NaC3H10P2O7N·H2O (P-1): theory against experiment

Volume
- calculated, r2SCAN+rVV10: 8.77 Å³/atom
- experiment: 8.98 Å³/atom (120 K, diffraction)